First-principles data

* SmPdP [P63/mmc], Cu substituting for Pd, 1 in 8: PBEsol mean density of states in a window of roughly ±0.4 eV centred on E_F 2.502 states/eV per atom, spin polarization P close to the Fermi level 90.34 %, total spin magnetic moment of the cell 43.82 μ_B, largest local magnetic moment (spin contribution) 5.476 μ_B
* full-Heusler Co₂FeSi: PBEsol+SOC mean density of states in a window of roughly ±0.4 eV centred on E_F 1.125 states/eV per atom, largest local magnetic moment (spin contribution) 2.698 μ_B, maximum absolute m_orb over all atomic sites 0.067 μ_B; vs observed: ordered moment = 2.6 μB (L2_1 full Heusler, for Fe, 300 K, XMCD at L2)
* FePtPdNi5 [Amm2], Zn substituting for Pt, 1 in 4: PBEsol mean density of states in a window of roughly ±0.4 eV centred on E_F 1.128 states/eV per atom, total spin magnetic moment of the cell 25.38 μ_B, largest local magnetic moment (spin contribution) 2.998 μ_B
* Ca6InO8 [Fm-3m], neutral H interstitial, 30-atom cell: BEEF-vdW mean density of states in a window of roughly ±0.4 eV centred on E_F 0.537 states/eV per atom
* NbMo₃S₄Se₄, 2D sheet: GFN1-xTB (tight binding) mean density of states in a window of roughly ±0.4 eV centred on E_F 0.536 states/eV per atom
* TiNbCo₅Al [P4/mmm, No. 123]: r2SCAN mean density of states in a window of roughly ±0.4 eV centred on E_F 0.439 states/eV per atom, spin polarization P close to the Fermi level -10.72 %, largest local magnetic moment (spin contribution) 1.270 μ_B
* Zr₃Ti₃GaSb₂ [P6̄2m, No. 189], neutral Sb interstitial (Sbᵢ), 27-atom simulation cell: HSE06 mean density of states in a window of roughly ±0.4 eV centred on E_F 0.448 states/eV per atom
* SrAgAl₆ [P4/mmm, No. 123]: r2SCAN mean density of states in a window of roughly ±0.4 eV centred on E_F 0.253 states/eV per atom